rhombohedral tungsten disulfide, 2D form, 1 ML by r2SCAN+D3(BJ) => valence band maximum below the vacuum level 5.93 eV; vs experimental value: WS2 (R3m): ionisation energy = 5.74 eV (film, 1 layer)
GaAl$_{3}$O$_{6}$ in Cm, no. 8 by HSE06@PBE => calculated energy band gap 5.64 eV; vs experimental value: GaAl3O6 (alloy, R-3c): band gap = 7.88 eV (film, XPS energy-loss onset)
B$_{2}$NP(11$\bar{2}$0) surface in R3m, no. 160, thickness t = 4.3 Å by DFT-r2SCAN => mean distance to the closest neighbouring atom 1.612 Å, film thickness (nucleus to nucleus) 3.609 Å, smallest interatomic separation 1.449 Å
AlAgSSe(010) surface in Cc, no. 9, thickness t = 4.2 Å by DFT-PBE => valence band maximum below the vacuum level 6.21 eV